Calculations on hexagonal Ta2IrAl3 in P63/mmc, #194 with r²SCAN yield a calculated band gap of 0.00 eV. With rVV10, we obtain for trigonal aluminum monotelluride in P-3m1, #164 a calculated band gap of 0.76 eV. Calculations on cubic TiNbMoCu in F-43m, #216 (+0.5% biaxial strain in the (001) plane) with r²SCAN yield a calculated band gap of 0.00 eV. Calculations on hexagonal CsNaSe in P-6m2, #187 (on the lattice of CsNaS) with HSE yield a calculated band gap of 2.80 eV. Calculations on orthorhombic Re2CoSn3 in Cmmm, #65 with HSE yield a calculated band gap of 0.00 eV. With HSE, we obtain for ScGaAl2N4 in Cmmm a calculated band gap of 3.48 eV. With r²SCAN, we obtain for trigonal AgInRuH6 in P312, #149 (on the lattice of KInRuH6) (remark: doubtful: this method may have relaxed the cell to another structure than the given one) a calculated band gap of 1.11 eV. Calculations on monoclinic BiSbTe3 in P2/m, #10 (at 0.5 GPa) with HSE06+D3(BJ) yield a calculated band gap of 0.35 eV. Calculations on orthorhombic Sc2S2Te in Immm, #71 (+4.5% biaxial strain in the (100) plane, other dimensions held) with HSE yield a calculated band gap of 1.63 eV. Calculations on Ti2Mo in Fmmm with HSE yield a calculated band gap of 0.00 eV. With optB88-vdW+U, we obtain for triclinic zinc orthovanadate in P-1, #2 a calculated band gap of 3.03 eV. Experimentally, Zn3V2O8 (Cmce) has a band gap of 2.96 eV (powder, UV-vis absorption edge with integrating sphere). With GGA-PBEsol, we obtain for lithium niobate-type magnesium titanate (+2% uniaxial strain along [11-20]) a calculated band gap of 3.45 eV. As measured, unstrained MgTiO3 (geikielite, R-3) has a band gap of 3.7 eV.